First-principles data

| Formula | Space group | Case | measured | Functional | Remark | Result |
|---|---|---|---|---|---|---|
| rocksalt GaTe | No. 225 | - | GaTe (C2/m): volume 29.94 Å³/atom (diffraction) | r2SCAN | - | volume 25.2 Å³/atom |
| TaNi2Si2 | No. 139 | on the lattice of HfNi2Si2 | - | PBEsol | without LO-TO splitting | ω_max(Γ) 533 cm-1 |
| PdPt4Ag4 | No. 139 | - | - | LDA | doubtful: it includes the strain energy of another functional's geometry | formation energy 0.04 eV atom⁻¹ |
| Nb3IrRu2 | No. 123 | - | - | LDA | - | volume 15.3 Å³/atom |